Calculated properties

## ordered SnPtSe₂.₅S₁.₅, two-dimensional structure
PBEsol results
remark: doubtful
ionization potential: 5.46 eV

## anatase-type SnO2 (I41/amd), (100) surface, 6.0 Å film
r2SCAN results
ionization potential: 6.74 eV
observed: SnO2 (P42/mnm): ionisation energy = 7.9 eV

## MgS₂ (11-20) surface (No. 166), 5.9 Å thick layer
HSE06 results
ionization potential: 5.45 eV

## Bi₂Sb₄Se₉, two-dimensional structure
PBEsol results
ionization potential: 5.50 eV

## Mg₂SnS₃ (0 1 0) surface (No. 71), 13.7 Å thick layer
HSE06 results
ionization potential: 4.56 eV

## BeSiP2, (11-20) film, about 11 Å thick (on the ordered crystal's own axes), with Sb for the outermost P
optB88-vdW results
ionization potential: 5.16 eV

## InSc2BN4 (Cm), (010) surface, 5.2 Å film
PBEsol results
remark: doubtful: the cells may differ in a second way, such as a distortion that only some of them made, so their differences needn't come from the stated change
ionization potential: 3.97 eV

## Cs2SnBr2I4 (Imm2), (110) surface, 13.2 Å film
PBEsol results
ionization potential: 5.69 eV

## bismuth triiodide (No. 162), two-dimensional structure, 2 layers thick
optB86b-vdW results
ionization potential: 6.51 eV
observed: BiI3 (R-3): ionisation energy = 6.3 eV (film, ultraviolet photoelectron spectroscopy)

## NaAuSe (11-20) surface (No. 194), 8.8 Å thick layer
HSE06 results
ionization potential: 5.82 eV

## ordered Sn₀.₅Ge₀.₂₅Si₀.₂₅ (11-20) surface (No. 160), film thickness: 4.3 Å, termination: H
PBE results
ionization potential: 4.97 eV

## PbHgS₂ (11-20) surface (No. 160), 6.1 Å thick layer
r2SCAN results
ionization potential: 5.53 eV

## Ga₂AlN₃ (11-20) surface (No. 156), 7.9 Å thick layer
LDA results
ionization potential: 5.84 eV

## BaGa2As2 (P21/c), (010) surface, 19.7 Å film
HSE06@PBE results
ionization potential: 3.84 eV

## Si₂CGe (11-20) surface (No. 156), 7.1 Å thick layer
PBE results
ionization potential: 4.72 eV

## BiSbTe3 (R-3m), sheet, 2 layers
r²SCAN+D3(BJ) results
ionization potential: 4.94 eV

## Si₅C (1 0 0) surface (No. 119), film thickness: 5.4 Å, termination: H
r2SCAN results
ionization potential: 4.27 eV

## Na₂PtO₂ (0 1 0) surface (No. 71), 4.6 Å thick layer
rVV10 results
ionization potential: 2.81 eV

## ordered InAs₀.₅Sb₀.₅ (11-20) surface (No. 156), 4.5 Å thick layer
HSE06 results
ionization potential: 5.54 eV

## α-Ga2O3 (R-3c), (0001) surface, 11.2 Å film
HSE06@PBE results
ionization potential: 7.93 eV

## Ca4P2O (I4/mmm), (100) surface, 4.5 Å film
PBEsol results
ionization potential: 3.08 eV

## ordered PbSe₀.₆₂₅S₀.₃₇₅, two-dimensional structure
PBE results
remark: doubtful
ionization potential: 6.54 eV

## rutile manganese(II) fluoride (0 0 1) surface (No. 136), 9.9 Å thick layer
HSE03 results
remark: not the ground state
ionization potential: 5.78 eV

## Sc2AlN3 (Cmcm), (001) surface, 6.5 Å film
LDA results
ionization potential: 3.90 eV

## InGaN2 (Cm), (010) surface, 5.0 Å film
PBEsol results
ionization potential: 5.39 eV

## ordered W₀.₅Mo₀.₅Te₂ (No. 8), two-dimensional structure, 2 layers thick
revPBE results
remark: doubtful
ionization potential: 4.55 eV

## norsethite BaMgC₂O₆ (11-20) surface (No. 166), 10.2 Å thick layer
PBE+D3(BJ) results
ionization potential: 6.42 eV

## cuprite (cuprous oxide), (1 1 1)-oriented surface, 4.9 Å thick layer
PBEsol results
ionization potential: 5.24 eV
observed: ionisation energy = 5.78 eV ((111) face, 90 K, 6 eV laser photoemission)

## ordered WTe₁.₅S₀.₅, two-dimensional structure
PBEsol results
remark: doubtful
ionization potential: 4.08 eV

## In₂GaPAs₂ (11-20) surface (No. 156), 8.3 Å thick layer
HSE06 results
ionization potential: 5.44 eV

## PbSnO₂ (1 1 0) surface (No. 74), 3.9 Å thick layer
HSE06@PBE results
ionization potential: 5.50 eV

## M'-yttrium tantalate (0 1 0) surface (No. 13), 5.5 Å thick layer
LDA results
ionization potential: 7.78 eV